DFT results

The (100) surface of In3P2Sb in I-4m2 (4.4 Å film) was studied in DFT (PBE), where its E_vac − E_CBM equals 3.71 eV.

Measurements on ZnTe (F-43m) find an electron affinity of 3.53 eV. A (110) slab of ZnTe (zinc telluride) (t_film = 8.7 Å) was studied in DFT (PBEsol), where its E_vac − E_CBM equals 3.36 eV.

Within PBE0@PBE, a (001) slab of scheelite-type INaO4 in No. 88 (t_film = 11.7 Å) is found to have an E_vac − E_CBM of 4.87 eV.

Within vdW-DF2, a 2D slab of MoSe2 (molybdenum diselenide) (biaxial strain ε∥ = -1%) is found to have an E_vac − E_CBM of 4.07 eV.

As measured, SnO (P4/nmm) has an electron affinity of 3.8 eV (printed film about 4 nm thick, UPS). A 2D slab of alpha-tin monoxide in No. 129 (3 monolayers) was studied in DFT-LDA, where its E_vac − E_CBM equals 4.02 eV.

Within HSE06 hybrid DFT, a (11-20) slab of AlGaPSb in No. 156 (t_film = 16.4 Å) is found to have an E_vac − E_CBM of 3.84 eV.

Within r²SCAN+rVV10, a 2D slab of S2SeZr in No. 6 (number of layers: 1) (remark: doubtful) is found to have an E_vac − E_CBM of 4.77 eV.

Experimentally, Bi2Te3 (R-3m) has an electron affinity of 5.2 eV. Within r²SCAN+rVV10, a sheet of Bi2Te3 in R-3m (1 layer) is found to have an E_vac − E_CBM of 4.25 eV.

As measured, Al2O3 (amorphous) has an electron affinity of 3 eV. Within HSE06@PBE, a (001) slab of theta-alumina in No. 12 (t_film = 11.0 Å) is found to have an E_vac − E_CBM of 3.40 eV.

Within HSE06 hybrid DFT, a 2D slab of NiBr2 (nickel bromide) is found to have an E_vac − E_CBM of 4.06 eV.

A (110) slab of CsCl-type cesium bromide (t_film = 18.0 Å) was studied in HSE06@PBE, where its E_vac − E_CBM equals 0.97 eV.

A sheet of GaS was studied in DFT (PBE), where its E_vac − E_CBM equals 3.79 eV.

In experiments on NaCl (Fm-3m), the electron affinity is 0.8 eV (published photoelectric threshold minus luminescence-excitation gap). Within HSEsol, a (110) slab of NaCl (sodium chloride) (t_film = 21.8 Å) is found to have an E_vac − E_CBM of 1.57 eV.

Within HSE06@PBE, a (11-20) slab of AlGaSb2 in No. 160 (t_film = 8.7 Å) is found to have an E_vac − E_CBM of 3.80 eV.

A 2D slab of CdCl4Mn in No. 12 (number of layers: 1) was studied in HSE06 hybrid DFT, where its E_vac − E_CBM equals 3.33 eV.

Within DFT (PBE), a (010) slab of GeSi5 in No. 44 (11.6 Å thick hydrogen-passivated film) is found to have an E_vac − E_CBM of 3.48 eV.